crystal & space group & functional & mean atomic volume [A^3/atom] & expt. \\
\hline
rhombohedral Ti$_{2}$LiIO$_{6}$ & R3 & SevenNet-0 (machine-learned potential) & 11.4 & - \\
rhombohedral LaCsSSe & R3m & DFT (r2SCAN) & 34.6 & - \\
Al2Ga2S5Se & C2 & DFT-PBEsol & 18.1 & - \\
cubic RhNaTl$_{2}$F$_{6}$ & Fm$\bar{3}$m & PET-OMAD-S (machine-learned potential) & 15.3 & volume 15.49 Å³/atom (diffraction) \\